Calculated properties

| compound | symmetry | system | experiment | method | result |
|---|---|---|---|---|---|
| xenotime yttrium orthophosphate | I4₁/amd | - | volume = 11.90 Å³/atom (diffraction) | r²SCAN+D3 | cell volume per atom 11.9 Å^3/atom |
| Zn₃In₂S₆ | P3m1 | on the r2SCAN+rVV10 structure | band gap = 2.8 eV (optical absorption) | CAM-B3LYP | theoretical energy gap 3.06 eV |